Simulation summary

crystal & space group & theory & result & observed \\
\hline
ZnAs & Pbca, No. 61 & AM05 & formation energy -0.10 eV/atom & - \\
alpha-Ce$_{3}$Al & - & PBE0 & average volume per atom 30.2 Å³/atom & volume = 29.27 Å³/atom (diffraction) \\